Calculated properties

- orthorhombic In2GaP3 (indium gallium phosphide) (Imm2, no. 44): PBEsol cell volume per atom 23.5 Å³/atom
- orthorhombic InGaAl4As6 (indium gallium aluminum arsenide) (C222, no. 21), +1.2% biaxial strain in the (001) plane: r2SCAN unit-cell edge length a 5.819 Å, lattice constant b 17.40 Å, length of lattice vector c 5.684 Å, volumetric mass density 4.283 g/cm³, mean distance to the closest neighbouring atom 2.483 Å, shortest In nearest-neighbour distance 2.618 Å
- rutile (TiO2), +2.4% biaxial strain in the (100) plane, other dimensions held: GFN1-xTB (tight binding) strain energy per atom 11.46 meV/atom, mean biaxial stress (tension positive) 7.870 GPa
- 3C-SiC, +1% biaxial strain in the (001) plane: HSE06@PBE theoretical Eg^dir 5.723 eV [measured: unstrained SiC (3C, F-43m): smallest direct gap 6.0 eV (298 K)]
- TaNbW2Al12 (Pmmm): r2SCAN volumetric mass density 6.564 g/cm³, mean distance to the closest neighbouring atom 2.692 Å, unit-cell edge length a 3.804 Å, lattice constant b 7.666 Å, length of lattice vector c 8.373 Å, average of the 12 shortest interatomic distances from the W site 2.773 Å
- monoclinic Ga2Sb2PAs3 (Cm, no. 8), on the lattice of Ga2Al2PAs3: PBEsol near-Fermi-level density of states (DOS, window half-width ≈ 0.2 eV) 0.319 states/eV per atom
- TiTaGe4 (F222), -0.5% biaxial strain in the (100) plane: PBE unit-cell edge length a 5.077 Å, lattice constant b 8.655 Å, length of lattice vector c 8.832 Å, volumetric mass density 8.887 g/cm³, mean distance to the closest neighbouring atom 2.641 Å, shortest Ta nearest-neighbour distance 2.658 Å
- tetragonal W-Nb compound W3Nb2 (I4/mmm, no. 139): PBEsol basal-plane ρλ 7.379 10⁻¹⁶ Ω m², bulk resistivity × MFP, c direction 9.365 10⁻¹⁶ Ω m², Hill-averaged Poisson ratio 0.315, longitudinal wave velocity of the polycrystalline aggregate 5.235 km/s, transverse sound velocity vt of the polycrystalline aggregate 2.720 km/s, Debye temperature (elastic) 357.3 K
- ScYAl2N4 (P2/m): HSE06 theoretical Eg^dir 1.813 eV
- orthorhombic Ni-Cu compound NiCu (Cmmm, no. 65), at 6 GPa: WC (remark: doubtful) near-Fermi-level density of states (DOS, window half-width ≈ 0.2 eV) 0.850 states/eV per atom
- hexagonal Mo3ReS8 (molybdenum rhenium sulfide) (P-6m2, no. 187), +2.4% biaxial strain in the (0001) plane: PBEsol theoretical E_gap 0.00 eV
- anti-CdCl2-type Cs2O, -3.6% biaxial strain in the (0001) plane, other dimensions held: PBEsol (remark: doubtful) strain energy per atom 10.05 meV/atom
- monoclinic TaNbO5 (tantalum niobium oxide) (Pm, no. 6): PBEsol (remark: doubtful) mh* (harmonic average over directions) 2.170 m_e
- GaSb (F-43m), on the lattice of InSb: PBEsol+D3(BJ) G_VRH 24.27 GPa, E_VRH 51.89 GPa, elastic tensor component C11 46.07 GPa, elastic tensor component C12 7.05 GPa, elastic tensor component C44 28.09 GPa, Hill-averaged Poisson ratio 0.069 [measured: unstrained GaSb (cubic, F-43m): Young's modulus 76 GPa (298 K); unstrained GaSb (sphalerite, F-43m): Poisson's ratio 0.3; unstrained GaSb (zincblende, F-43m): shear modulus 35.4 GPa (isotropic polycrystal average)]
- orthorhombic Ni4Pt2Si3 (nickel platinum silicide) (Amm2, no. 38), +0.5% uniaxial strain along [010]: PBEsol near-Fermi-level density of states (DOS, window half-width ≈ 0.2 eV) 0.247 states/eV per atom
- monoclinic TaNbN2 (tantalum niobium nitride) (C2/m, no. 12), +1.5% biaxial strain in the (001) plane: PBE near-Fermi-level density of states (DOS, window half-width ≈ 0.2 eV) 0.193 states/eV per atom, strain energy per atom 9.529 meV/atom, mean biaxial stress (tension positive) 9.145 GPa
- monoclinic CoNiSi4 (cobalt nickel silicide) (C2/m, no. 12): PBEsol shortest Ni nearest-neighbour distance 2.309 Å, maximum first-shell bond length around nickel 2.340 Å
- In2Ga3N5 (R3m): HSE06+D4 theoretical Eg^dir 1.249 eV [measured: In2Ga3N5 (alloy, P63mc): band gap 2.05 eV (film, optical transmission)]
- InGaNSb (P3m1), -1% biaxial strain in the (0001) plane: LAK (remark: doubtful) average vF 4.723 10⁵ m/s
- MgZnO2 (P4/mmm), +1% uniaxial strain along [100]: HSE06 theoretical E_gap 3.58 eV [measured: Mg0.5Zn0.5O (alloy): band gap 4.5 eV (film, metastable solid solution)]
- α-Ti, +2.4% biaxial strain in the (0001) plane: GFN1-xTB (tight binding) strain energy per atom 18.19 meV/atom, mean biaxial stress (tension positive) 5.598 GPa
- orthorhombic In3GaSe4 (indium gallium selenide) (Cmmm, no. 65), on the lattice of In3GaTe4: PET-MAD-S 1.6 (machine-learned potential) (remark: without LO-TO splitting) ω_max(Γ) 130 1/cm
- Cr2MoO9 (Cmmm): PBEsol E_f -1.52 eV atom⁻¹
- rock-salt ZrC: PET-OMAD-S (machine-learned potential) E_f -0.94 eV atom⁻¹ [measured: formation enthalpy -44 kcal/mol (NaCl type, 298 K)]
- MnVO4 (P21/c), +1.6% biaxial strain in the (010) plane: LDA near-Fermi-level density of states (DOS, window half-width ≈ 0.4 eV) 0.501 states/eV per atom, spin polarization near the Fermi level 7.42 %, largest local spin magnetic moment μ_spin 2.826 μ_B
- trigonal Mg2PBr (P3m1, no. 156), -2.4% biaxial strain in the (0001) plane: HSE06@PBE theoretical Eg^dir 2.442 eV
- monoclinic WPtS4 (tungsten platinum sulfide) (P2/m, no. 10): r2SCAN+rVV10 E_f -0.45 eV atom⁻¹
- monoclinic Cu2Al2Se3Te (C2, no. 5), +0.8% uniaxial strain along [100]: LDA theoretical Eg^dir 0.656 eV
- hexagonal NbCoSi (niobium cobalt silicide) (P-62m, no. 189), +2.25% shear strain between [0001] and [1-100]: SCAN near-Fermi-level density of states (DOS, window half-width ≈ 0.2 eV) 0.705 states/eV per atom
- β-Ge3N4 (P63/m), +1% biaxial strain in the (0001) plane: PET-OMAD-S (machine-learned potential) cell volume per atom 12.6 Å³/atom
- trigonal HfSiC2 (P3m1, no. 156): MACE-MPA-0+D3(BJ) (machine-learned potential) E_f -0.08 eV atom⁻¹
- cubic SrTiO3, +1.5% uniaxial strain along [111]: PBE cell volume per atom 12.3 Å³/atom [measured: unstrained SrTiO3 (Pm-3m): volume 11.91 Å³/atom (diffraction)]